Crystal	Space group	Method	Remark	ΔEf [eV atom⁻¹]	experiment
Ti₃S₃Se₂Te	Cm, #8	TM	doubtful: it includes the strain energy of another functional's geometry	-1.23	-
Ta₃P₅	Cmcm, #63	PET-OMat-S (machine-learned potential)	-	-0.32	-
LiBeP	P6₃/mmc, #194	HSE06 hybrid DFT	-	-0.05	-
Cd4SnS4Te	R3m	DFT (PBEsol)	-	-0.47	-
In₂PdClBr₃	Amm2, #38	SevenNet-0 (machine-learned potential)	-	-0.70	-
InGa5P4As2	P3m1	DFT (PBEsol)	-	-0.32	-
Na₄H₂O₂BrCl	Pm, #6	vdW-DF-C09	-	-1.67	-
Ta2WIr	Fm-3m	HSE06 hybrid DFT	-	-0.39	-
CuSc₄AlTe₈	P4̄2m, #111	DFT-LDA	-	-0.67	-
Ti₂Ga	P6₃/mmc, #194	DFT-LDA	-	-0.47	formation enthalpy -117 kJ/mol, or -0.404 eV per atom (give or take 0.015, by high-temperature direct synthesis calorimetry)
Re₃S₅Te	Cm, #8	rev-vdW-DF2	doubtful: it includes the strain energy of another functional's geometry	-0.34	-
Sr₃La₃P₃Te₂Se	Cm, #8	r2SCAN meta-GGA	-	-1.91	-
CsNa₂BN₂	I4/mmm, #139	RPA@r2SCAN	-	-0.62	-
SnP₃	R3̄m, #166	r2SCAN+rVV10	doubtful: it includes the strain energy of another functional's geometry	-0.04	-
Cd4SSeTe2	P3m1	DFT (PBEsol)	-	-0.46	-
Ba₂AsCl	P4/mmm, #123	WC	-	-1.67	-